First-principles data

With DFT-r2SCAN, we obtain for a (1 0 0)-oriented IrIn3 surface (Pnma) (t_film = 7.5 Å) a γ_surf of 1.03 J/m2. Calculations on the point defect Mo_Cr[0] in MoCr2 (Fd-3m) (supercell size: 24 atoms) with optB86b-vdW yield a density of electronic states g(E) within roughly 0.4 eV on either side of the Fermi level of 1.307 states/eV per atom. Calculations on a (1 0 0)-oriented InAl2AsSb2 surface (Imm2) (t_film = 10.8 Å) with DFT-HSE06 yield an average nearest-neighbor distance ⟨d_NN⟩ of 2.550 Å, a vertical distance between the film's topmost and bottommost nuclei of 9.239 Å and a min. internuclear distance of 2.416 Å. Calculations on the point defect Pt_Ni in HfNiSi2 (P4/nmm) (1 in every 8 substituted) with DFT (LDA) yield a density of electronic states g(E) within roughly 0.4 eV on either side of the Fermi level of 0.585 states/eV per atom. With HISS, we obtain for the (10-10) surface of TiNiSi (P-62m) (20.9 Å film) (remark: doubtful: it includes the strain energy of another functional's geometry) a γ_surf of 2.88 J/m2. Calculations on the point defect Hg_Zn (site 1 of 3) in Sr2PdAg3Zn4 (P-4m2) (25% Hg doping) with AM05 yield a density of electronic states g(E) within roughly 0.4 eV on either side of the Fermi level of 0.464 states/eV per atom. With DFT-r2SCAN, we obtain for Ti2Co2Cu (P4/mbm) a cell volume per atom of 13.0 Å^3/atom. Calculations on Mg3Y3Rh2Zn (P-62m) with DFT-HSE06 (remark: doubtful: it includes the strain energy of another functional's geometry) yield a formation energy of -0.58 eV atom⁻¹. Calculations on the point defect P_As (site 3 of 4) in In2Ga2Al3As7 (Cm) (1 in every 14 substituted) with PET-OMat-S (machine-learned potential) yield a substitution energy of -0.18 eV. With r2SCAN+D3(BJ)-ATM, we obtain for a neutral O vacancy (site 4 of 4) in TiRu3O8 (P2/m) (48-atom cell) a density of electronic states g(E) within roughly 0.4 eV on either side of the Fermi level of 0.578 states/eV per atom. With DFT-PBEsol, we obtain for Ge substituting for O (site 1 of 3) in alpha-MoO3 (Pnma) (8.33% Ge) (remark: doubtful) a calculated widest band gap in the vicinity of the Fermi level of 1.376 eV. Experiment gives undoped MoO3 (orthorhombic alpha-MoO3, Pnma) a band gap of 3.2 eV. Calculations on the point defect Vac_Ag[0] in Y2CrAgC (P4/mmm) (supercell size: 30 atoms, reference: pure elements) with SCAN+rVV10 (remark: doubtful: it includes the strain energy of another functional's geometry) yield a defect formation energy of 1.78 eV.